Simulation summary

Q: What does HSE06 give for BaMn2P2 (space group I4/mmm, #139) (remark: not the ground state)?
A: The magnetic moment is 0.00 μB per atom.

In experiments on unstrained WS2 (2H, P63/mmc), the band gap is 1.35 eV.
Task: estimate the HSE06 result for WS2 (space group P63/mmc) (+1% biaxial strain in the (0001) plane).
Answer: calculated band gap 1.41 eV

Q: What does PBE+D3(BJ) give for BiSbSe3 (space group Cm) (at 1.5 GPa)?
A: The lattice constant a is 14.46 Å, the lattice constant b is 3.973 Å, the lattice constant c is 8.930 Å, the density is 7.365 g/cm³, the mean distance to the nearest neighbour is 2.723 Å and the shortest distance from Se to its first shell of neighbours is 2.655 Å.

Task: estimate the SevenNet-l3i5 (machine-learned potential) result for Li2VSe2 (space group P-4m2).
Answer: bulk modulus 31 GPa

Task: estimate the PBE+D3(BJ) result for rhombohedral perovskite LaAlO3.
Answer: electron effective mass 0.98 electron masses

Q: What does PBE give for CuSe (space group Cmcm) (+1.5% uniaxial strain along [001])?
A: The calculated band gap is 0.00 eV.

In experiments on Si0.5Ge0.5 (diamond-type random alloy, Fd-3m), the highest zone-centre phonon is 490 cm⁻¹ (film, 300 K, Raman scattering).
Task: estimate the PBEsol result for SiGe (space group Pmna, #53) (remark: without LO-TO splitting).
Answer: highest zone-center phonon 488 cm⁻¹

Q: What does r2SCAN give for KNa6VO6 (space group R-3m, #166)?
A: The magnetic moment is 0.00 μB per atom.

Q: What does PBEsol give for elpasolite Cs2NaYCl6?
A: The bulk modulus is 21 GPa.

Q: What does PBEsol give for CuZr (space group Pm-3m) (+0.8% uniaxial strain along [110])?
A: The calculated band gap is 0.00 eV.

Task: estimate the PET-OMAD-S+D3(BJ) (machine-learned potential) result for AlBNAs (space group P-6m2) (remark: without LO-TO splitting).
Answer: highest zone-center phonon 950 cm⁻¹

Q: What does PBE give for 3R-MoSSe (space group R3m) (-1% biaxial strain in the (0001) plane)?
A: The hole mass (harmonic mean over directions) is 0.850 m_e.

Q: What does PBE give for Co3Cu2Si (space group P4332)?
A: The volume is 11.9 Å³ per atom.

Q: What does LAK give for V2WC3 (space group P-62c, #190) (cell parameters taken from V2WN3)?
A: The density of states within about 0.4 eV of the Fermi level is 0.721 states/eV per atom.

Q: What does PBEsol give for Ge2Bi2Te5 (space group Cm, #8)?
A: The volume is 31.3 Å³ per atom.

Task: estimate the PBE result for Y4Bi3Sb (space group Pm-3m, #221) (+3% [110]/[001] shear strain).
Answer: lowest optical phonon at the zone centre (negative if imaginary) 47.55 cm⁻¹